Calculated properties

At the TPSSh level, PbZnSeTe [Cc, No. 9] (at the lattice parameters of CdZnSeTe) shows a calculated bandgap energy of 0.90 eV. According to vdW-DF3-opt2, Ca$_{2}$Pt$_{3}$Cu [R$\bar{3}$m, No. 166] has a density of states within about 0.4 eV of the Fermi energy of 0.492 states/eV per atom. At the HSE06 level, TiCr5Se6 [P-31m] (remark: doubtful) shows a maximum local spin moment of 3.711 μB. According to r2SCAN, In$_{3}$Al$_{2}$N$_{3}$Sb$_{2}$ [R3m, No. 160] (remark: without LO-TO splitting) has a highest-frequency Γ mode without LO–TO splitting of 789 cm^-1. According to LAK, AlSbO$_{4}$ [Cmcm, No. 63] has a calculated bandgap energy of 2.33 eV. According to r2SCAN, MnNiO$_{2}$ [Cmmm, No. 65] (at the lattice parameters of MgNiO$_{2}$) has a net spin moment of 1.21 μB per atom. At the PBEsol level, Ca2SnO4 [Pbam] (+1.5% biaxial strain in the (001) plane) shows a volume of 13.2 Å3/atom. Experiment gives unstrained Ca2SnO4 (Pbam) a volume of 13.02 Å³/atom (diffraction). At the HSE06 level, Nb5W3 [P4/mmm] shows a calculated bandgap energy of 0.00 eV. At the r2SCAN level, Sc$_{2}$RhPd [Fm$\bar{3}$m, No. 225] shows a volume of 17.2 Å3/atom. At the PBEsol level, PoAlGaSe4 [I-4] shows a calculated bandgap energy of 1.24 eV. At the r2SCAN level, rhombohedral LaCuO$_{3}$ (under uniaxial strain of +1.2% in the [0001] direction) shows a volume of 11.5 Å3/atom. In experiments on unstrained LaCuO3 (R-3c), the volume is 11.54 Å³/atom (diffraction). At the HSE06 level, CrHfAs2 [P-3m1] shows an E$_{f}$ of -0.80 eV atom⁻¹. According to r²SCAN+SOC, PdBr4 [I41md] has a density of states within about 0.2 eV of the Fermi energy of 0.917 states/eV per atom. According to vdW-DF2, Ta$_{2}$W$_{2}$Cu [I4/mmm, No. 139] has a density of states within about 0.2 eV of the Fermi energy of 0.684 states/eV per atom. At the MS-PBEl level, L10 FePt [P4/mmm, No. 123] shows a volume of 13.7 Å3/atom. When FePt (P4/mmm) is measured, the volume is 13.70 Å³/atom (diffraction). At the HSE06 level, MgCd$_{3}$S$_{2}$Se$_{2}$ [R3m, No. 160] shows a calculated bandgap energy of 0.95 eV.